Computed values

compound  symmetry  case  theory  volume [Å³/atom]  expt.
w-BN  P63mc  -0.75% biaxial strain in the (0001) plane  DFT (PBEsol)  5.8  unstrained BN (F-43m): volume 5.91 Å³/atom (diffraction)